First-principles data

Q: What does SevenNet-0+D3(BJ) (machine-learned potential) give for AlGaInScO6 (R3, no. 146)?
A: The volume is 10 Å³/atom.

Q: What does r2SCAN+rVV10 give for Ni2CuTe6 (nickel copper telluride) (C2/m, no. 12)?
A: The density of states within about 0.2 eV of the Fermi level is 0.552 states/eV per atom.

Task: estimate the vdW-DF2 result for the Mo-Pd-Ni compound MoPd4Ni3 (I4/mmm, no. 139) (at 6 GPa).
Answer: magnetic moment 0.0 μB/atom

Q: What does GLLB-SC give for KRb3Li4Te4 (potassium rubidium lithium telluride) (I4mm, no. 107) (-1.5% biaxial strain in the (001) plane, other dimensions held) (remark: doubtful)?
A: The hole mass (harmonic mean over directions) is 0.894 m_e.

Task: estimate the LDA result for Cu2SnSb (copper tin antimonide) (Amm2, no. 38) (remark: doubtful: it includes the strain energy of another functional's geometry).
Answer: formation energy 0.1 eV/atom

Q: What does r2SCAN give for La3Cu4Al4 (I-43m) (on the lattice of La3Cu4Sn4)?
A: The density of states within about 0.4 eV of the Fermi level is 0.470 states/eV per atom.

Q: What does PBEsol give for In3ScO6 (indium scandium oxide) (R-3, no. 148)?
A: The static dielectric constant is 14.

Q: What does r2SCAN+D3(BJ) give for PbZnTe2 (R3m)?
A: The hole mass (harmonic mean over directions) is 0.403 m_e.

Task: estimate the PBEsol result for the Ni-Mn-Ga compound Ni3Mn3Ga2 (Pmmm, no. 47) (on the lattice of Ni3Zn3Ga2).
Answer: bulk modulus 136 GPa

Q: What does r2SCAN give for MgMoN2 (magnesium molybdenum nitride) (R-3m, no. 166) (on the lattice of MgTiN2)?
A: The mean distance to the nearest neighbour is 2.132 Å and the mean distance from the Mo site to its 6 nearest neighbours is 2.127 Å.

Q: What does PBEsol give for Co2ZnSn4 (R-3m)?
A: The density of states within about 0.2 eV of the Fermi level is 0.498 states/eV per atom.

Q: What does HSE06 give for cubic BaSi2 (at 3 GPa)?
A: The volume is 24 Å³/atom.
Experiment gives BaSi2 (P-3m1) at ambient pressure a volume of 25.20 Å³/atom (diffraction).

Q: What does r2SCAN give for U3Si2C2 (I4/mmm) (remark: doubtful)?
A: The volume is 16 Å³/atom.

Task: estimate the optB88-vdW result for rhombohedral CaUO4.
Answer: hole mass (harmonic mean over directions) 1.764 m_e

Task: estimate the rVV10 result for C26H12Te8 (P-1) (remark: doubtful).
Answer: hole mass (harmonic mean over directions) 1.209 m_e

Q: What does HISS give for the Y-Cd-Al compound Y3Cd4Al2 (C2/m, no. 12)?
A: The calculated band gap is 0.0 eV.

Task: estimate the LDA result for FeCo2Ga (Fm-3m) (at 4.5 GPa).
Answer: density of states within about 0.2 eV of the Fermi level 0.514 states/eV per atom, mean Fermi velocity 3.748 10⁵ m/s, spin polarisation near the Fermi level -13.95 % and largest spin moment on one atom 2.570 μB

Task: estimate the r2SCAN result for Mo2W2P5As3 (Cm, no. 8) (at 6 GPa).
Answer: lattice constant a 15.16 Å, lattice constant b 3.177 Å, lattice constant c 10.10 Å, density 8.585 g/cm³, mean distance to the nearest neighbour 2.310 Å and shortest distance from As to its first shell of neighbours 2.241 Å

Q: What does MACE-MPA-0 (machine-learned potential) give for the Fe-Co-Al compound FeCo2Al3 (I4/mmm, no. 139) (I4/mmm order with 67% unlike pairs)?
A: The formation energy is -0.5 eV/atom.

Task: estimate the TASK result for Zn3MgSTe3 (Amm2, no. 38).
Answer: hole mass (harmonic mean over directions) 0.396 m_e

Q: What does PBEsol give for the Co-Pt-Rh compound Co2Pt2Rh3 (R3m, no. 160)?
A: The formation energy is 0.0 eV/atom.

Q: What does PBEsol+U give for EuCu2Si2 (europium copper silicide) (I4/mmm, no. 139) (at 16 GPa)?
A: The magnetic moment is 1.3 μB/atom.

Q: What does PBEsol give for V6NO (R-3)?
A: The volume is 11 Å³/atom.

Q: What does optB88-vdW give for Zr4Se2TeS5 (Cm)?
A: The volume is 25 Å³/atom.